Computed values

BiOI (I4/mmm)
functional: r²SCAN+rVV10
remark: without LO-TO splitting
highest phonon wavenumber at q = 0 (without LO–TO splitting): 466 1/cm

AlGeP (Imm2)
functional: HSE
remark: without LO-TO splitting
highest phonon wavenumber at q = 0 (without LO–TO splitting): 436 1/cm

Tl3SbS3 (R3m)
functional: r²SCAN+rVV10
remark: without LO-TO splitting
highest phonon wavenumber at q = 0 (without LO–TO splitting): 306 1/cm
lab value: highest zone-centre phonon 326 cm⁻¹ (powder, 77 K, infrared absorption)

UV2O8 (C2/m)
functional: r²SCAN+rVV10
remark: without LO-TO splitting
highest phonon wavenumber at q = 0 (without LO–TO splitting): 981 1/cm

TeO2 (C2/c)
functional: GGA-PBEsol
remark: without LO-TO splitting
highest phonon wavenumber at q = 0 (without LO–TO splitting): 657 1/cm
lab value: TeO2 (P43212): highest zone-centre phonon 786 cm⁻¹ (single crystal, 85 K, Raman scattering)

rhombohedral K2Sn2O3 (R-3m)
functional: r²SCAN
remark: without LO-TO splitting
highest phonon wavenumber at q = 0 (without LO–TO splitting): 720 1/cm

ZnCN2 (I-4m2)
functional: r²SCAN
remark: without LO-TO splitting
highest phonon wavenumber at q = 0 (without LO–TO splitting): 2102 1/cm

V2O5 (C2)
functional: r²SCAN
remark: without LO-TO splitting
highest phonon wavenumber at q = 0 (without LO–TO splitting): 1080 1/cm
lab value: V2O5 (Pmmn): highest zone-centre phonon 992 cm⁻¹ (Raman spectroscopy)

Y4O5Cl2 (R-3m)
functional: r²SCAN+D4
remark: without LO-TO splitting
highest phonon wavenumber at q = 0 (without LO–TO splitting): 572 1/cm

CrO3 (Cmcm)
functional: r²SCAN+rVV10
remark: without LO-TO splitting
highest phonon wavenumber at q = 0 (without LO–TO splitting): 1063 1/cm

β-Hg(IO3)2
functional: r²SCAN+rVV10
remark: without LO-TO splitting
highest phonon wavenumber at q = 0 (without LO–TO splitting): 805 1/cm

orthorhombic TlI
functional: r²SCAN
remark: without LO-TO splitting
highest phonon wavenumber at q = 0 (without LO–TO splitting): 66 1/cm